Simulation summary

- monoclinic Al2Cu3 (space group No. 12), +0.5% biaxial strain in the (001) plane: PBEsol atomic volume 12.7 Å³/atom
- strontiofluorite (F2Sr): PET-OMat-S (machine-learned potential) atomic volume 16.8 Å³/atom [measured: volume = 16.26 Å³/atom (diffraction)]
- fluorite-type H2Lu: PBEsol atomic volume 10.2 Å³/atom [measured: volume = 10.62 Å³/atom (diffraction)]
- Ag3Cu3Sn2 (space group Pmm2), +1.5% biaxial strain in the (100) plane: PET-MAD-S 1.6 (machine-learned potential) atomic volume 16.8 Å³/atom
- A15 IrTi3: LDA atomic volume 14.8 Å³/atom [measured: volume = 15.71 Å³/atom (diffraction)]
- rhombohedral ordered Ge0.5Si0.5N (space group No. 160): PBE+D3(BJ) atomic volume 13.2 Å³/atom
- B4PAsSb2 (space group P3m1): PBEsol atomic volume 15.2 Å³/atom
- trigonal NTiW (space group No. 156): r2SCAN atomic volume 12.1 Å³/atom
- trigonal BaMgNa2O8P2 (space group No. 147), -2.25% biaxial strain in the (0001) plane: PET-MAD-S 1.6 (machine-learned potential) atomic volume 11.7 Å³/atom [measured: unstrained BaMgNa2O8P2 (P-3): volume = 12.17 Å³/atom (diffraction)]
- monoclinic InN3ScY (space group No. 12): r2SCAN atomic volume 13.0 Å³/atom
- cubic RhRu3 (space group No. 221): PBEsol atomic volume 13.4 Å³/atom
- monoclinic Si5Sn (space group No. 12), -1.5% biaxial strain in the (100) plane: LDA atomic volume 21.4 Å³/atom
- ferroelectric LiNbO3 (space group No. 161): SevenNet-0+D3(BJ) (machine-learned potential) atomic volume 10.8 Å³/atom [measured: volume = 10.55 Å³/atom (diffraction)]
- orthorhombic GeO8Zr3 (space group No. 47): r2SCAN atomic volume 12.1 Å³/atom [measured: GeO8Zr3 (I-42m): volume = 10.91 Å³/atom (diffraction)]
- hexagonal GeSb4Te7 (space group P-3m1): rev-vdW-DF2 atomic volume 31.6 Å³/atom
- cubic AgAu2Ni (space group No. 216), at 10 GPa: PBEsol atomic volume 14.8 Å³/atom
- orthorhombic AlCuTi2 (space group No. 47): PBE atomic volume 15.3 Å³/atom
- monoclinic Ge2MoRu2Si4 (space group No. 8): PBE atomic volume 14.5 Å³/atom
- orthorhombic GeO6Ti2 (space group No. 21): CHGNet 0.3.0 (machine-learned potential) atomic volume 19.3 Å³/atom
- rutile GeO2: LDA atomic volume 9.2 Å³/atom [measured: volume = 9.26 Å³/atom (diffraction)]
- HfTiZr2Se8 (space group C222): MACE-MPA-0 (machine-learned potential) atomic volume 26.7 Å³/atom
- Ag11CuSn4 (space group Amm2): PBE atomic volume 19.1 Å³/atom
- monoclinic O2Zr, at 7.5 GPa: SevenNet-l3i5 (machine-learned potential) atomic volume 11.6 Å³/atom [measured: O2Zr (P21/c) at ambient pressure: volume = 11.73 Å³/atom (298 K, diffraction)]
- orthorhombic ordered Zr0.75Ti0.25O2 (space group No. 47): rigid-ion Morse (force field) atomic volume 10.8 Å³/atom
- SrY2Si2 (space group P4mm): PET-OMat-S (machine-learned potential) atomic volume 36.7 Å³/atom
- rhombohedral N5Ti3V2 (space group No. 166), +1% uniaxial strain along [0001]: PET-OMAD-S (machine-learned potential) atomic volume 9.0 Å³/atom
- C40 Si2V (space group No. 180): LDA atomic volume 12.2 Å³/atom [measured: volume = 12.82 Å³/atom (diffraction)]
- hexagonal Al2CO (space group No. 187): PBE atomic volume 10.7 Å³/atom
- monoclinic O8Ti3W (space group No. 10): PET-MAD-S 1.6 (machine-learned potential) atomic volume 10.6 Å³/atom
- tetragonal Ba2NbO6Sc (space group No. 123): PBEsol atomic volume 13.8 Å³/atom
- hexagonal GaP (space group No. 187), at 1.5 GPa: r²SCAN+rVV10 atomic volume 21.7 Å³/atom [measured: GaP (F-43m) at ambient pressure: volume = 20.24 Å³/atom (diffraction)]
- orthorhombic CoCu2F7V (space group No. 74): PBE+U atomic volume 13.0 Å³/atom